Simulation summary

We ran SevenNet-0 (machine-learned potential) on SrGa2O4 [Pnma] and found that its G_Hill is 68.46 GPa, its Hill Young's modulus EH is 178.8 GPa, its Poisson's ratio from the Hill-averaged bulk and shear moduli is 0.306, its polycrystalline longitudinal sound velocity is 6.368 km/s, its S-wave velocity of the polycrystalline material is 3.369 km/s and its θD from the mean sound velocity is 497.5 K.
When HfZr6In [Cmmm] (Cmmm order) is calculated with PET-OMat-S (machine-learned potential), the G_Hill is 32.30 GPa, the Hill Young's modulus EH is 85.87 GPa, the Γ-point frequency of the computational cell's topmost phonon branch is 172.8 cm^-1, the E − E(P4/mmm ordering) is 14.51 meV atom⁻¹, the Poisson's ratio from the Hill-averaged bulk and shear moduli is 0.330 and the polycrystalline longitudinal sound velocity is 4.082 km/s.
We ran PET-OMAD-S (machine-learned potential) on Sc2SbTe [Pmmn] (on the lattice of Sc2SbSe) and found that its G_Hill is 45.53 GPa, its Hill Young's modulus EH is 118.8 GPa, its Poisson's ratio from the Hill-averaged bulk and shear moduli is 0.305, its polycrystalline longitudinal sound velocity is 5.098 km/s, its S-wave velocity of the polycrystalline material is 2.701 km/s and its θD from the mean sound velocity is 318.0 K.
We ran PET-MAD-S 1.6 (machine-learned potential) on LaRu2Ga [Cmcm] (remark: doubtful: it relaxed to a cell whose proportions differ from the given one's by over 8%) and found that its G_Hill is 34.49 GPa, its Hill Young's modulus EH is 93.93 GPa, its Poisson's ratio from the Hill-averaged bulk and shear moduli is 0.362, its polycrystalline longitudinal sound velocity is 4.324 km/s, its S-wave velocity of the polycrystalline material is 2.012 km/s and its θD from the mean sound velocity is 248.4 K.
We ran vdW-DF2 on rock-salt RbCl and found that its G_Hill is 11.94 GPa, its Hill Young's modulus EH is 30.56 GPa, its C11 is 54.42 GPa, its C12 is 7.51 GPa and its C44 is 7.32 GPa. Measurements on it find a shear modulus of 7.69 GPa (rock salt, 300 K, Hill average of single-crystal elastic constants, resonance), a Young's modulus of 19 GPa (polycrystal, 298 K), a C11 of 36.4 GPa (295 K), a C12 of 6.2 GPa (rock salt, single crystal) and a C44 of 4.7 GPa (cubic, 298 K).
When Ti6InGaN2 [P4/mmm] is calculated with PET-OMAD-S (machine-learned potential), the G_Hill is 49.77 GPa, the Hill Young's modulus EH is 134.6 GPa, the C11 is 216.5 GPa, the C12 is 116.6 GPa, the C13 is 116.9 GPa and the C33 is 229.8 GPa.
We ran DFT-LDA on NaCuSe [P63/mmc] and found that its G_Hill is 25.35 GPa, its Hill Young's modulus EH is 64.78 GPa, its C11 is 142.6 GPa, its C12 is 68.35 GPa, its C13 is 20.49 GPa and its C33 is 40.43 GPa.
When IrI3 [C2/m] is calculated with rVV10, the G_Hill is 12.66 GPa, the Hill Young's modulus EH is 32.47 GPa and the Poisson's ratio from the Hill-averaged bulk and shear moduli is 0.282.
When In3Al5P6As2 [R3m] is calculated with PET-OMAD-S (machine-learned potential), the G_Hill is 34.60 GPa, the Hill Young's modulus EH is 89.33 GPa, the C11 is 122.8 GPa, the C12 is 48.04 GPa, the C13 is 40.51 GPa and the C33 is 137.5 GPa.
We ran SevenNet-0+D3(BJ) (machine-learned potential) on Ti2SnSiO8 [Imm2] and found that its G_Hill is 100.7 GPa, its Hill Young's modulus EH is 262.1 GPa, its Poisson's ratio from the Hill-averaged bulk and shear moduli is 0.301, its polycrystalline longitudinal sound velocity is 8.418 km/s, its S-wave velocity of the polycrystalline material is 4.489 km/s and its θD from the mean sound velocity is 687.1 K.
When CoIn [Pm-3m] is calculated with hybrid DFT (HSE06) (remark: doubtful), the G_Hill is 4.92 GPa, the Hill Young's modulus EH is 14.30 GPa, the C11 is 57.90 GPa, the C12 is 47.08 GPa, the C44 is 4.62 GPa and the Poisson's ratio from the Hill-averaged bulk and shear moduli is 0.453.
When Hf3NbN [Pm-3m] is calculated with PET-OMat-S (machine-learned potential), the G_Hill is 83.80 GPa, the Hill Young's modulus EH is 214.2 GPa, the C11 is 250.3 GPa, the C12 is 116.2 GPa, the C44 is 97.25 GPa and the Poisson's ratio from the Hill-averaged bulk and shear moduli is 0.278.
We ran DFT (r2SCAN) on Ba2CaS3 [P-3m1] and found that its G_Hill is 28.75 GPa, its Hill Young's modulus EH is 72.10 GPa, its C11 is 81.74 GPa, its C12 is 28.26 GPa and its C13 is 34.28 GPa.
We ran SevenNet-l3i5 (machine-learned potential) on Li3AcAs2 [P-3m1] and found that its G_Hill is 20.57 GPa, its Hill Young's modulus EH is 53.33 GPa, its C11 is 80.95 GPa, its C12 is 20.54 GPa, its C13 is 26.87 GPa and its C33 is 83.06 GPa.
When ThCuSbO [P4/nmm] is calculated with MACE-MPA-0 (machine-learned potential), the G_Hill is 28.66 GPa, the Hill Young's modulus EH is 78.71 GPa, the C11 is 169.5 GPa, the C12 is 80.76 GPa, the C13 is 78.14 GPa and the C33 is 128.7 GPa.
We ran SevenNet-l3i5 (machine-learned potential) on ZrTi2Si3 [I4/mmm] and found that its G_Hill is 44.83 GPa, its Hill Young's modulus EH is 119.2 GPa, its C11 is 153.2 GPa, its C12 is 101.3 GPa, its C13 is 83.79 GPa and its C33 is 209.3 GPa.